Calculated properties

Q: What does optB88-vdW+U give for Cd$_{5}$CuO$_{6}$ in P31m, #157?
A: The density of states N(E) averaged over approximately E$_{F}$ ± 0.4 eV is 0.101 states/eV per atom, the spin polarisation in the vicinity of the Fermi level is -20.16 % and the largest single-site spin moment (m$_{max}$) is 0.744 μ_B.

Task: estimate the HSE result for Na$_{4}$KI$_{5}$ in R$\bar{3}$m, #166.
Answer: cell volume per atom 36 Å³ per atom

Q: What does WC give for In$_{8}$Al$_{2}$P$_{8}$BiSb in Pm, #6 (remark: doubtful: it includes the strain energy of another functional's geometry)?
A: The E$_{f}$ is -0.2 eV per atom.

Task: estimate the PET-OMAD-S (machine-learned potential) result for Zn4Ag3 in I4/mmm (remark: doubtful: it relaxed to a cell whose proportions differ from the given one's by over 8%).
Answer: C$_{11}$ 101.2 GPa, C$_{12}$ 105.5 GPa, C$_{13}$ 100.4 GPa, C$_{33}$ 123.8 GPa and C$_{44}$ 59.32 GPa

Task: estimate the GGA-PBEsol result for GaP in R-3m (+3% shear strain between [11-20] and [1-100]).
Answer: minimum optical phonon frequency ω$_{min}$ at the Γ point (imaginary modes negative) 69.63 cm-1

Task: estimate the WC result for CaIr$_{2}$In$_{2}$ in I4/mmm, #139 (uniaxial [001] strain of +2%).
Answer: density of states N(E) averaged over approximately E$_{F}$ ± 0.2 eV 0.466 states/eV per atom

Q: What does r²SCAN give for ScGa$_{2}$N$_{3}$ in Amm2, #38?
A: The cell volume per atom is 12 Å³ per atom.

Q: What does SevenNet-l3i5 (machine-learned potential) give for PbCd$_{3}$Se$_{2}$S$_{2}$ in P1, #1 (P1 chemical order, 50% hetero-pairs)?
A: The cell volume per atom is 30 Å³ per atom.

Task: estimate the HLE17 result for V2PSe2 in R-3m (on the lattice of Ti2PSe2).
Answer: density of states N(E) averaged over approximately E$_{F}$ ± 0.2 eV 0.798 states/eV per atom, spin polarisation in the vicinity of the Fermi level 82.81 % and largest single-site spin moment (m$_{max}$) 2.023 μ_B

Task: estimate the PET-OMAD-S (machine-learned potential) result for AgAuZnSiS4 in I-4 (-1% biaxial strain in the (001) plane).
Answer: cell volume per atom 20 Å³ per atom

Task: estimate the SevenNet-l3i5 (machine-learned potential) result for NiGeO$_{3}$ in R32, #155.
Answer: modulus of rigidity (Hill average) 78.48 GPa, E$_{VRH}$ 206.3 GPa, C$_{11}$ 306.2 GPa, C$_{12}$ 149.7 GPa, C$_{13}$ 113.8 GPa and C$_{33}$ 304.4 GPa

Q: What does GGA-PBEsol give for hafnium(IV) silicate (HfSiO$_{4}$) in I4$_{1}$/amd, #141 (+1% axial strain along [001] at fixed cross-section) (remark: doubtful: two programs disagree under PBEsol)?
A: The electron effective mass is 4.94 m₀.

Q: What does HSE give for Sn$_{3}$Pb$_{3}$C$_{4}$Ge$_{2}$ in Pmm2, #25 (remark: doubtful: it includes the strain energy of another functional's geometry)?
A: The E$_{f}$ is 1.0 eV per atom.

Task: estimate the HSE06+D3(BJ) result for C$_{8}$H$_{6}$O$_{2}$ in P2$_{1}$/c, #14.
Answer: computed energy gap 3.8 eV

Q: What does LDA give for Ti$_{2}$MnFe in Pm$\bar{3}$m, #221 (remark: doubtful)?
A: The cell volume per atom is 12 Å³ per atom.

Q: What does MACE-MPA-0 (machine-learned potential) give for ZrIr3Ge2Si2 in Pm?
A: The E$_{f}$ is -0.5 eV per atom.

Q: What does r2SCAN+D3(BJ) give for In$_{7}$GaSe$_{4}$S$_{4}$ in P3m1, #156 (under biaxial strain of -1.5% in the (0001) plane)?
A: The strain component in the direction normal to (0001) is 0.926 %.

Q: What does LDA+U give for YCuF$_{6}$ in R$\bar{3}$m, #166?
A: The largest single-site spin moment (m$_{max}$) is 1.144 μ_B.

Task: estimate the GGA-PBEsol result for Ni4Sn3Sb in Cm.
Answer: density of states N(E) averaged over approximately E$_{F}$ ± 0.2 eV 0.476 states/eV per atom

Task: estimate the SevenNet-l3i5 (machine-learned potential) result for LuGaO$_{3}$ in P6$_{3}$/mmc, #194.
Answer: cell volume per atom 12 Å³ per atom

Task: estimate the r²SCAN result for CaFeSi$_{2}$ in Cmcm, #63 (at 2.5 GPa).
Answer: magnetic moment per atom 0.0 μB per atom

Task: estimate the PET-OMat-S (machine-learned potential) result for SrZn$_{6}$ in P4/mmm, #123.
Answer: minimum optical phonon frequency ω$_{min}$ at the Γ point (imaginary modes negative) 27.29 cm-1

Q: What does PET-OMAD-S (machine-learned potential) give for PbSnZnSe$_{3}$ in I4mm, #107?
A: The E$_{f}$ is -0.4 eV per atom.

As measured, In2Si2O7 (C2/m) has a = 6.626, b = 8.604, c = 4.707 Å (single crystal, 300 K, single-crystal X-ray diffraction, on the paper's own axes) and a density of 5112 kg/m³.
Q: What does GGA-PBEsol give for In2Si2O7 in C2/m?
A: The lattice parameter along the a axis is 6.634 angstrom, the unit-cell parameter b is 8.659 angstrom, the lattice constant c is 4.731 angstrom, the mass per unit volume is 4.982 g/cm³, the avg. NN distance r$_{NN}$ is 1.724 angstrom and the interaxial angle β in the conventional cell is 102.6 deg.

In the lab, Cu9In4 (P-43m) shows a = 9.097 Å (cubic).
Q: What does GGA-PBEsol give for gamma-brass Cu$_{9}$In$_{4}$?
A: The lattice parameter along the a axis is 9.047 angstrom, the mass per unit volume is 9.251 g/cm³, the avg. NN distance r$_{NN}$ is 2.548 angstrom, the smallest first-neighbour distance of copper is 2.476 angstrom and the largest Cu–ligand distance in the first coordination shell is 3.201 angstrom.

Task: estimate the GGA-PBEsol result for Ba$_{2}$HfGeO$_{6}$ in P4/mmm, #123 (uniaxial [100] strain of +2%).
Answer: cell volume per atom 13 Å³ per atom

Q: What does GGA-PBEsol give for SnHgZn$_{2}$S$_{4}$ in I$\bar{4}$2m, #121?
A: The E$_{f}$ is -0.4 eV per atom.

Experimentally, SnS (Fm-3m) has a volume of 24.39 Å³/atom (diffraction).
Task: estimate the LDA result for rocksalt stannous sulfide.
Answer: cell volume per atom 23 Å³ per atom

Task: estimate the PET-OMat-S (machine-learned potential) result for CoNiAl$_{2}$ in Pmma, #51.
Answer: modulus of rigidity (Hill average) 48.52 GPa, E$_{VRH}$ 132.5 GPa, Hill-averaged Poisson ratio 0.366, v$_{L}$ (polycrystal) 6.170 km s⁻¹, v$_{t}$ (polycrystal) 2.839 km s⁻¹ and Debye temperature from elastic wave velocities 417.9 K

Task: estimate the GGA-PBEsol result for Y$_{4}$TiSb$_{5}$ in I4/m, #87.
Answer: E$_{f}$ -1.0 eV per atom

Task: estimate the optB86b-vdW result for SrPdO$_{3}$ in P6$_{3}$/mmc, #194.
Answer: computed energy gap 1.4 eV

Q: What does HSE give for Ta$_{3}$Ti$_{2}$W$_{3}$ in Immm, #71 (uniaxial [001] strain of +0.8%)?
A: The density of states N(E) averaged over approximately E$_{F}$ ± 0.2 eV is 0.672 states/eV per atom, the strain energy is 0.700 meV atom⁻¹ and the longitudinal stress in uniaxial tension (+) or compression (−) is 1.794 GPa.